Task: estimate the r2SCAN result for InCuO$_2$ (R3m, #160) (+1.5% uniaxial deformation along [11$\bar{2}$0]).
Answer: E$_{strained}$ − E$_{unstrained}$ -4.842 meV per atom and σ (uniaxial, tension positive) -3.017 GPa

Q: What does PBEsol give for ordered BaHf$_{0.5}$Zr$_{0.5}$O$_3$ (P4/mmm, #123) (at 4.5 GPa)?
A: The a is 4.129 Å, the unit-cell edge length c is 8.260 Å, the density is 7.551 g/cc, the mean NN distance is 2.231 Å, the shortest Hf–neighbor distance in the first coordination shell is 2.051 Å and the longest Hf–X distance (X = first-shell neighbor) is 2.065 Å.

Task: estimate the HSE06@PBE result for Rb2PbSnI6 (P4/mmm).
Answer: computed VBM–CBM gap 1.29 eV

Q: What does TPSS give for MnMgSSe (Pmm2, #25) (remark: not the ground state)?
A: The total magnetic moment per atom is 1.25 μ_B/atom.

Q: What does LDA give for CuCsCl$_2$ (Cmcm, #63)?
A: The computed smallest direct gap is 1.804 eV.

Task: estimate the PET-OMat-S+D3(BJ) (machine-learned potential) result for 2H-ZnSe (remark: without LO-TO splitting).
Answer: highest optical phonon frequency at Γ 218 cm-1
As measured, ZnSe (zinc blende, F-43m) has a highest zone-centre phonon of 205 cm⁻¹ (powder, 300 K, Raman scattering).

Task: estimate the rev-vdW-DF2 result for ordered MoSe$_{0.25}$Te$_{1.75}$ (P3m1, #156) (+1% uniaxial deformation along [1$\bar{1}$00]).
Answer: hole conductivity effective mass (directional harmonic mean) 1.364 m₀, E$_{strained}$ − E$_{unstrained}$ 0.857 meV per atom and σ (uniaxial, tension positive) 1.152 GPa

Q: What does PBE give for HfCoNiSi2 (F222) (F222 order)?
A: The formation enthalpy is -0.74 eV/atom.